With r2SCAN, we obtain for the O_{i}^{×} defect in Ta13W3 intermetallic (Amm2) (32-atom cell) an average DOS within approximately ±0.4 eV of the Fermi level of 0.959 states/eV per atom.
With PBEsol, we obtain for a neutral Nb-on-Co antisite (site 2 of 2) in TiTaNb2Co8 (P-4m2) (24-atom cell) an average DOS within approximately ±0.4 eV of the Fermi level of 1.309 states/eV per atom, a total spin magnetic moment of the cell of 0.000 Bohr magnetons and a maximum spin magnetic moment on a single atom of 0.000 Bohr magnetons.
With HSE06, we obtain for the Li_{Mg} defect in BaMgAl3 intermetallic (I-4m2) (1 in 9) an average DOS within approximately ±0.4 eV of the Fermi level of 0.314 states/eV per atom.
With HSE06, we obtain for the V_{Mn}^{×} defect in Cr5MnSi2 (chromium manganese silicide) (P-4m2) (32-atom cell) an average DOS within approximately ±0.4 eV of the Fermi level of 0.506 states/eV per atom.
With HISS, we obtain for the Ar_{i}^{×} defect in SrZnGa intermetallic (Imm2) (24-atom cell) an average DOS within approximately ±0.4 eV of the Fermi level of 0.276 states/eV per atom.
With HSE06, we obtain for a neutral Ge vacancy (next to 3 Co, 2 Ge and 6 Pd) in PdCoGe (P-62m) (27-atom cell) (remark: not the ground state) an average DOS within approximately ±0.4 eV of the Fermi level of 0.239 states/eV per atom, a spin polarisation near the Fermi level of -21.78 % and a maximum spin magnetic moment on a single atom of 2.013 Bohr magnetons.
With BEEF-vdW, we obtain for the Zn_{Cu} defect in YbCuSb (ytterbium copper antimonide) (P63/mmc) (1 in 8) (remark: doubtful) an average DOS within approximately ±0.4 eV of the Fermi level of 0.274 states/eV per atom.
Calculations on Ag3SnSe3 (silver tin selenide) (R-3) with SOGGA yield an average DOS within approximately ±0.4 eV of the Fermi level of 0.328 states/eV per atom.
With r²SCAN+D3(BJ)-ATM+SOC, we obtain for the Zr_{Y} defect in LaYOs4 intermetallic (F-43m) (1 in 4) an average DOS within approximately ±0.4 eV of the Fermi level of 0.958 states/eV per atom.
Calculations on the Au_{Pd} defect in TaPd2 intermetallic (Immm) (1 in 18) with HSE12 yield an average DOS within approximately ±0.4 eV of the Fermi level of 0.418 states/eV per atom.
Calculations on FePtCu3 intermetallic (Cm) with r2SCAN yield an average DOS within approximately ±0.4 eV of the Fermi level of 0.465 states/eV per atom, a spin polarisation near the Fermi level of -35.49 % and a maximum spin magnetic moment on a single atom of 2.995 Bohr magnetons.
Calculations on the O_{i}^{×} defect in SrRu2SiP (I4mm) (25-atom cell) with r2SCAN yield an average DOS within approximately ±0.4 eV of the Fermi level of 0.345 states/eV per atom.
With HSE06, we obtain for a neutral W vacancy (next to 8 W) in W3Mo (Fm-3m) (32-atom cell) (remark: doubtful) an average DOS within approximately ±0.4 eV of the Fermi level of 0.326 states/eV per atom.
Calculations on the V_{S}^{×} defect (site 2 of 2) in TiMo3S2Se6 (P3m1) (48-atom cell) with r²SCAN+rVV10 yield an average DOS within approximately ±0.4 eV of the Fermi level of 0.163 states/eV per atom.
With r2SCAN, we obtain for P substituting for N (4-fold site) in Hf4N5 (I4/m) (1 in 20) an average DOS within approximately ±0.4 eV of the Fermi level of 0.186 states/eV per atom.
Calculations on Sr3Mg9Zn2 intermetallic (Immm) with PBEsol yield an average DOS within approximately ±0.4 eV of the Fermi level of 0.611 states/eV per atom.
With HSE06, we obtain for the Pt_{Ir} defect in IrPd3Al4 intermetallic (R3) (1 in 4) an average DOS within approximately ±0.4 eV of the Fermi level of 0.300 states/eV per atom.
Calculations on a neutral Pd vacancy in Ba2Pd6BAs (C2/m) (30-atom cell) with TASK yield an average DOS within approximately ±0.4 eV of the Fermi level of 0.418 states/eV per atom.
Calculations on the Ta_{Hf}^{×} defect in HfTaSSe3 (P3m1) (24-atom cell) with HSE06+D3(BJ) yield an average DOS within approximately ±0.4 eV of the Fermi level of 0.359 states/eV per atom.
Calculations on Be17Zr2 intermetallic (R-3m) with WC yield an average DOS within approximately ±0.4 eV of the Fermi level of 0.164 states/eV per atom.
Calculations on the Au_{Cu} defect in Pd3CuGa2 intermetallic (P4/mmm) (1 in 4) with vdW-DF2 yield an average DOS within approximately ±0.4 eV of the Fermi level of 0.370 states/eV per atom.
Calculations on the V_{P}^{×} defect (site 1 of 3) in La2MnIr3P4 (lanthanum manganese iridium phosphide) (P-4m2) (30-atom cell) with PBEsol (remark: doubtful) yield an average DOS within approximately ±0.4 eV of the Fermi level of 0.597 states/eV per atom, a spin polarisation near the Fermi level of -4.04 %, a total spin magnetic moment of the cell of 1.422 Bohr magnetons and a maximum spin magnetic moment on a single atom of 1.727 Bohr magnetons.
Calculations on 1T-TiSe2 (P-3m1) with optB88-vdW yield an average DOS within approximately ±0.4 eV of the Fermi level of 0.346 states/eV per atom.
With LDA, we obtain for the Mo_{Ga}^{×} defect in MoMnGaC (molybdenum manganese gallium carbide) (P63mc) (32-atom cell) an average DOS within approximately ±0.4 eV of the Fermi level of 0.598 states/eV per atom, a spin polarisation near the Fermi level of -11.44 %, a total spin magnetic moment of the cell of 16.61 Bohr magnetons and a maximum spin magnetic moment on a single atom of 2.334 Bohr magnetons.
Calculations on SrPdSn (P-62m) with mBEEF yield an average DOS within approximately ±0.4 eV of the Fermi level of 0.441 states/eV per atom.
Calculations on Co2B (dicobalt boride) (I4/mcm) with HSE06 yield an average DOS within approximately ±0.4 eV of the Fermi level of 0.236 states/eV per atom, a spin polarisation near the Fermi level of -23.74 % and a maximum spin magnetic moment on a single atom of 1.673 Bohr magnetons. Measurements on Co2B (I4/mcm) find an ordered moment of 0.8 μB (tetragonal CuAl2-type, for Co).
With vdW-DF3-opt2, we obtain for the P_{As} defect (9-fold site) in CaPd6As4 (calcium palladium arsenide) (P-6m2) (1 in 12) an average DOS within approximately ±0.4 eV of the Fermi level of 0.549 states/eV per atom.
Calculations on the Ge_{Si}^{×} defect in LaIrGe2Si (I4mm) (25-atom cell) with PBEsol yield an average DOS within approximately ±0.4 eV of the Fermi level of 0.321 states/eV per atom.
Calculations on Sn substituting for Al in CoGa4Al (I4/mcm) (1 in 4) with HISS yield an average DOS within approximately ±0.4 eV of the Fermi level of 0.222 states/eV per atom.
Calculations on Ti6C2N (P42/mnm) with PBEsol yield an average DOS within approximately ±0.4 eV of the Fermi level of 0.609 states/eV per atom, an arithmetic mean of the Voigt and Reuss shear moduli of 120.8 GPa, a VRH Young's modulus of 302.8 GPa, a c11 of 334.7 GPa, a c12 of 156.9 GPa and a c13 of 111.9 GPa.
With r2SCAN, we obtain for the Al_{Mn}^{×} defect in MnPdAl2 intermetallic (P4/mmm) (32-atom cell) an average DOS within approximately ±0.4 eV of the Fermi level of 0.360 states/eV per atom, a spin polarisation near the Fermi level of -4.86 %, a total spin magnetic moment of the cell of 20.37 Bohr magnetons and a maximum spin magnetic moment on a single atom of 3.158 Bohr magnetons.
With HSE03, we obtain for NbSnTe3Se (Pm) an average DOS within approximately ±0.4 eV of the Fermi level of 0.339 states/eV per atom.